{"formula": "Ta3S5Te", "case": "sheet, +4% biaxial strain in its plane", "xc": "DFT-PBE", "E(ε) − E(0) [meV atom⁻¹]": 33.73, "avg. in-plane σ2D (tension > 0) [N/m]": 3.639}
{"formula": "Bi1 Cl2 Cu1 S1", "sg": "Cmcm, No. 63", "case": "uniaxially strained by -2% along [010]", "xc": "DFT-PBE", "min. optical phonon freq. at Γ (imag. as negative) [cm^-1]": -34.60}
{"formula": "R8 germanium", "case": "biaxially strained by +0.8% in the (0001) plane", "xc": "GFN1-xTB (tight binding)", "E(ε) − E(0) [meV atom⁻¹]": 1.036, "mean in-plane normal stress in the tension-positive convention [GPa]": 0.968}
{"formula": "S3 Se1 Ta1 W1", "case": "sheet", "xc": "DFT-PBEsol", "mean density of states in a window of roughly ±0.2 eV centred on EF [states/eV per atom]": 0.491}
{"formula": "Ru7Ni", "sg": "Im-3m", "xc": "DFT-PBEsol", "ΔEf [eV atom⁻¹]": 0.60}
{"formula": "LiH2N", "sg": "Fddd", "xc": "DFT (LDA)", "remark": "doubtful: it includes the strain energy of another functional's geometry", "total energy with respect to the I-4 structure [meV atom⁻¹]": 0.35}
{"formula": "ordered Ga0.875In0.125As", "sg": "Pm, No. 6", "xc": "DFT-r2SCAN", "directionally averaged hole effective mass (harmonic mean) [m_e]": 0.134}
{"formula": "carbon", "sg": "Fd-3m, No. 227", "case": "biaxially strained by +0.5% in the (111) plane", "xc": "AIREBO (force field)", "E(ε) − E(0) [meV atom⁻¹]": 1.217, "mean in-plane normal stress in the tension-positive convention [GPa]": 6.837}
{"formula": "ordered Cd0.5Zn0.5S", "sg": "P-4m2, No. 115", "xc": "DFT-PBEsol", "G_VRH [GPa]": 24.44, "modulus of elasticity (Hill average) [GPa]": 65.68, "single-crystal elastic constant C11 [GPa]": 109.1, "single-crystal elastic constant C12 [GPa]": 38.27, "single-crystal elastic constant C13 [GPa]": 60.88}
{"formula": "GeSi4C5", "sg": "I-4", "xc": "DFT-PBEsol", "volumetric mass density [g/cc]": 3.823, "mean nearest-neighbor separation [Å]": 1.895, "cell parameter a [Å]": 6.955, "cell length c [Å]": 4.400, "Ge-site bond length averaged over the 4 nearest neighbours [Å]": 1.972}
{"formula": "Li2TaPO6", "sg": "R-3", "xc": "HSE06@PBE", "computed direct gap Eg,dir [eV]": 5.737}
{"formula": "rock-salt ScAs", "sg": "Fm-3m", "case": "+2% biaxial strain in the (001) plane", "xc": "DFT (LDA)", "computed band-gap energy [eV]": 0.00, "lab value": "unstrained ScAs (Fm-3m): band gap = 0 eV (metallic, no gap)"}
{"formula": "Co2MoAl", "sg": "Fm-3m", "xc": "DFT-PBE", "magnetic moment [Bohr magnetons per atom]": 0.72}
{"formula": "Al1 Ga2 N3", "sg": "P-3m1, No. 164", "xc": "DFT (LDA)", "remark": "without LO-TO splitting", "highest-frequency Γ mode without LO–TO splitting [cm^-1]": 713}
{"formula": "ordered Sn0.5Si0.5O2", "sg": "Cmmm, No. 65", "case": "biaxially strained by +1% in the (010) plane", "xc": "rigid-ion Morse (force field)", "E(ε) − E(0) [meV atom⁻¹]": 4.224, "mean in-plane normal stress in the tension-positive convention [GPa]": 6.570}
{"formula": "rock-salt lutetium monoselenide", "xc": "BLYP", "DOS at EF [states/eV per atom]": 0.453, "average vF [10⁵ m/s]": 9.164}